Simulation summary

Formula & Space group & Case & Theory & Result & measured \\
\hline
CdAl2Te4 & I-42m & carriers: holes & HSE & hole mass in HSE06, in the lightest direction 0.46 mₑ; hole mass in HSE06, in the heaviest direction 0.81 mₑ; assured density-of-states mass of the holes in HSE06 0.45 mₑ; complexity factor of the holes in HSE06 0.8; assured complexity factor of the holes in HSE06 0.8; least vertical distance from the holes' band to the next, near its edge, in HSE06 0.13 eV & - \\
orthorhombic CsZr₁₈Se₂₀ & Pmm2, orthorhombic & - & r²SCAN & formation energy -1.54 eV per atom & - \\
monoclinic NaCa₂YTe₄ & P2/m, monoclinic & - & r²SCAN+rVV10 & net magnetic moment 0.00 μB per atom & - \\
trigonal Ca₂CdS₃ & P-3m1, trigonal & (01-12) surface plane & r²SCAN+rVV10 & surface energy 0.59 J/m² & - \\
orthorhombic Fr₂SrF₄ & Pbam, orthorhombic & (111) surface plane & r²SCAN+rVV10 & surface energy 0.32 J/m² & - \\
Pt2Al3 & P-3m1 & - & r²SCAN & calculated band gap 0.00 eV & - \\
monoclinic cadmium sulfide & C2/m, monoclinic & - & HSE & calculated band gap 2.27 eV & CdS (P63mc): band gap 2.58 eV (at 1.3 K) \\
trigonal La₇BiO₁₂ & P3m1, trigonal & - & r²SCAN+rVV10 & net magnetic moment 0.00 μB per atom & - \\
tetragonal ordered Ba₁.₅Sr₀.₅CaMoO₆ & P-4m2, tetragonal & (001) surface plane & r²SCAN & surface energy 1.01 J/m² & - \\
orthorhombic ScGa₂ & Imma, orthorhombic & - & r²SCAN & formation energy -0.62 eV per atom & - \\
cubic Ir₂TaGa & Fm-3m, cubic & - & r²SCAN & density 17.16 g/cm³; energy above competing phases 246 meV/atom; cohesive energy 6.67 eV/atom; states at Fermi level 0.66 per eV per atom & - \\
hexagonal Co₁₀Te₃ & P6₃/mmc, hexagonal & - & r²SCAN & bulk modulus 80 GPa & - \\
Cs2Mo3Re3Sb3Se3 & P-6 & - & HSE & calculated band gap 0.82 eV & - \\
triclinic Na₁₉Ag₄CuGe₈Se₂₈ & P1, triclinic & - & HSEsol & calculated band gap 2.08 eV & - \\
monoclinic Sc₂ZrMoN₄ & P2/c, monoclinic & (10-1) surface plane, sites: 2 & the study of adsorption in the RPA (on RPBE's orbitals and structures) & energy of CO on one atom less that at its best other site, in the RPA -0.63 eV & - \\
tetragonal RbAuO & I4/mmm, tetragonal & - & r²SCAN & density 6.86 g/cm³; energy above competing phases -78 meV/atom; cohesive energy 3.27 eV/atom & - \\
monoclinic V₂Mo₃O₁₂ & P2₁/c, monoclinic & - & r²SCAN+rVV10 & formation energy -2.28 eV per atom & - \\
cubic WRh₇ & Fm-3m, cubic & - & r²SCAN & net magnetic moment 0.00 μB per atom & - \\
tetragonal Hf₂BiH & P4/nmm, tetragonal & - & r²SCAN+rVV10 & volume 19.8 Å³ per atom & - \\
Ho5Th3Ir2Al2 & F-43m & - & r²SCAN & density 10.55 g/cm³; energy above competing phases 67 meV/atom; states at Fermi level 0.75 per eV per atom & - \\
monoclinic TeSe₂ & C2, monoclinic & (310) surface plane & r²SCAN & surface energy 0.11 J/m² & - \\
cubic AgOsO₃ & F-43m, cubic & - & r²SCAN & bulk modulus 154 GPa & - \\
La2S3 & Pnma & - & r²SCAN+rVV10 & formation energy -2.53 eV per atom & formation enthalpy -2.454 eV per atom \\
monoclinic Ca₂Pb₂MgSnTe₆ & C2/m, monoclinic & - & r²SCAN+rVV10 & density 6.05 g/cm³; energy above competing phases 47 meV/atom; cohesive energy 3.54 eV/atom & - \\
monoclinic ZnBeSnSiN₄ & Pc, monoclinic & Al atom occupying a Si lattice site & the study of a defect (r²SCAN, against HSE06's band edges, with one trapped carrier's self-interaction removed) & defect's formation energy in mid-gap, under the growth that favours it 0.90 eV & - \\
monoclinic Cd₂Al₆Te₁₁ & P2₁, monoclinic & - & r²SCAN+rVV10 & bulk modulus 30 GPa & - \\
tetragonal Mg₂HfO₄ & P4₁22, tetragonal & - & r²SCAN+rVV10 & density 5.96 g/cm³; energy above competing phases 61 meV/atom; cohesive energy 6.43 eV/atom & - \\
orthorhombic Ti₃Sb & Cmme, orthorhombic & - & r²SCAN & volume 17.9 Å³ per atom & Ti3Sb (Pm-3n): volume 17.76 Å³/atom (diffraction) \\
monoclinic Mo₃₆N₁₉ & Cm, monoclinic & - & r²SCAN & volume 11.9 Å³ per atom & - \\
monoclinic AuWSbO₆ & C2/c, monoclinic & - & r²SCAN+U & density 7.93 g/cm³; energy above competing phases 77 meV/atom & - \\
orthorhombic BaSc₈Sn₂Te₈ & Pmma, orthorhombic & - & r²SCAN & shear modulus 27 GPa; Young's modulus 68 GPa & - \\
NiCu10ZnGe4 & P21/m & - & HSE & formation energy -0.05 eV per atom & - \\